{"compound": "Hf3CN2", "space_group": "C2/m", "system": "neutral C vacancy (V_{C}), 30-atom cell, from the pure elements", "method": "GGA-PBEsol", "formation energy E_f [eV]": 1.95}
{"compound": "RuAl2N3", "space_group": "Pmmn", "method": "PET-OMAD-S (machine-learned potential)", "volume per atom [Å³ per atom]": 8.7}
{"compound": "CuO", "space_group": "P42/mmc", "system": "(101) surface, 5.0 Å film", "method": "GGA-PBEsol", "work function [eV]": 5.58, "measured": "CuO (C2/c): work function = 5.34 eV (photoemission)"}
{"compound": "iron chloride FeCl3", "system": "two-dimensional structure", "method": "GGA-PBE", "remark": "not the ground state", "enthalpy of formation [eV atom⁻¹]": -0.73}
{"compound": "titanium tantalum niobium nitride TiTa3Nb2N6", "space_group": "Pm", "system": "neutral Nb vacancy (V_{Nb}) (site 1 of 2), 24-atom cell", "method": "GGA-PBEsol", "average outward breathing displacement of the defect's nearest neighbours [Å]": 0.066, "largest displacement magnitude among host-lattice atoms [Å]": 0.070}
{"compound": "ilmenite NbLiO3 (0001) surface", "system": "9.4 Å film", "method": "GGA-PBEsol", "E_surf [J/m^2]": 0.28}
{"compound": "Cs4AgAu3O4", "space_group": "Fmm2", "method": "r2SCAN+rVV10", "volume per atom [Å³ per atom]": 26.1}
{"compound": "Cd3Se2Te", "space_group": "Cmc21", "method": "PBE0", "theoretical largest gap near EF [eV]": 2.329, "theoretical highest occupied to lowest unoccupied eigenvalue gap [eV]": 2.329}
{"compound": "Ti2VS4Se2", "space_group": "P3m1", "method": "DFT-LDA", "average DOS within approximately ±0.4 eV of the Fermi level [states/eV per atom]": 0.437, "spin polarization near the Fermi level [%]": 21.97, "highest spin magnetic moment among all atomic sites [Bohr magnetons]": 1.021}
{"compound": "Ba-122 (Fe2BaAs2)", "method": "GGA-PBEsol", "average DOS within approximately ±0.2 eV of the Fermi level [states/eV per atom]": 0.655}
{"compound": "ordered ZrSi1.5Ge0.5", "space_group": "Pm", "method": "GGA-PBEsol", "volume per atom [Å³ per atom]": 16.7}
{"compound": "niobium selenide NbSe2", "space_group": "P6_3/mmc", "system": "neutral Nb vacancy (V_{Nb}), 24-atom cell", "method": "PBE+D3(BJ)", "average DOS within approximately ±0.4 eV of the Fermi level [states/eV per atom]": 0.593}
{"compound": "Sb4S4BrI3", "space_group": "Pm", "system": "neutral S vacancy (V_{S}) (site 3 of 4), 24-atom cell, from the pure elements", "method": "PBE+D3(BJ)", "formation energy E_f [eV]": 1.64}
{"compound": "orthorhombic RuB2", "system": "neutral Ru vacancy (V_{Ru}), 24-atom cell, B-rich", "method": "GGA-PBEsol", "formation energy E_f [eV]": 3.36}
{"compound": "alpha-SnSe", "space_group": "Pnma", "system": "two-dimensional structure, 4 layers", "method": "HSE06@PBE", "remark": "doubtful: the step to a band edge, which was taken from another method's bands, may not hold here", "electron affinity χ [eV]": 3.44, "measured": "SnSe (orthorhombic (GeS-type, Pnma)): electron affinity = 4.03 eV ((100) face, photoemission plus optical absorption)"}
{"compound": "intermetallic Al2Cu", "system": "(101)-oriented film, about 10 Å thick, with Pt for the outermost Cu", "method": "r²SCAN", "remark": "doubtful", "average DOS within approximately ±0.2 eV of the Fermi level [states/eV per atom]": 0.346}